DFT results

Task: estimate the LDA result for Sn2CGe (space group R3m) (-1% biaxial strain in the (10-10) plane).
Answer: volume 21.5 Å³/atom

Q: What does MACE-MPA-0 (machine-learned potential) give for trigonal GeSi7C7Sn (space group P3m1, No. 156)?
A: The volume is 12.2 Å³/atom.

Task: estimate the SevenNet-l3i5+D3(BJ) (machine-learned potential) result for orthorhombic ordered Ba0.5Sr0.5TiO3 (space group Amm2, No. 38) (under biaxial strain of -2.4% in the (001) plane).
Answer: volume 12.2 Å³/atom

Task: estimate the BLYP result for half-Heusler YPdBi.
Answer: volume 26.8 Å³/atom

Experiment gives unstrained NaNO2 (Imm2) a volume of 13.83 Å³/atom (diffraction).
Task: estimate the LDA result for ferroelectric NaNO2 (under biaxial strain of -2.4% in the (100) plane).
Answer: volume 11.9 Å³/atom

Q: What does PBE give for tetragonal CdInGaSe4 (space group I-4, No. 82)?
A: The volume is 28.4 Å³/atom.

Task: estimate the rigid-ion Morse (force field) result for orthorhombic ordered Sr0.5Ca0.5ZrO3 (space group Imm2, No. 44).
Answer: volume 13.6 Å³/atom

Experiment gives unstrained BaTiO3 (Amm2) a volume of 12.85 Å³/atom (diffraction).
Q: What does PBEsol give for BaTiO3 (space group Amm2) (+1.5% biaxial strain in the (010) plane)?
A: The volume is 13.0 Å³/atom.

Experimentally, unstrained TiO2 (I41/amd) has a volume of 11.36 Å³/atom (diffraction).
Q: What does Buckingham (force field) give for anatase TiO2 (space group I41/amd) (-1% biaxial strain in the (001) plane)?
A: The volume is 11.2 Å³/atom.

Task: estimate the PBEsol result for orthorhombic LaSb2 (space group Cmce, No. 64) (under biaxial strain of -2.4% in the (001) plane).
Answer: volume 28.9 Å³/atom

Q: What does rSCAN give for ThCr2Si2-type BaPd2As2 (space group I4/mmm, No. 139)?
A: The volume is 21.4 Å³/atom.

Q: What does PBE give for monoclinic NiAg2Hg (space group C2/m, No. 12) (under biaxial strain of -1.6% in the (100) plane)?
A: The volume is 16.9 Å³/atom.

Q: What does PBE give for tetragonal Ba2TiSnO6 (space group P4/mmm, No. 123) (under biaxial strain of -1.5% in the (001) plane)?
A: The volume is 13.6 Å³/atom.

Task: estimate the GFN1-xTB (tight binding) result for monoclinic CoIrNi2Si4 (space group Pm, No. 6).
Answer: volume 13.8 Å³/atom

Q: What does PBEsol give for trigonal ordered In0.5Ga0.5FeO3 (space group P-3m1, No. 164) (opposite spins on successive (0001) layers)?
A: The volume is 10.5 Å³/atom.

Q: What does SevenNet-l3i5 (machine-learned potential) give for tetragonal TaMoIn6 (space group P4/mmm, No. 123) (under biaxial strain of +1% in the (100) plane)?
A: The volume is 20.7 Å³/atom.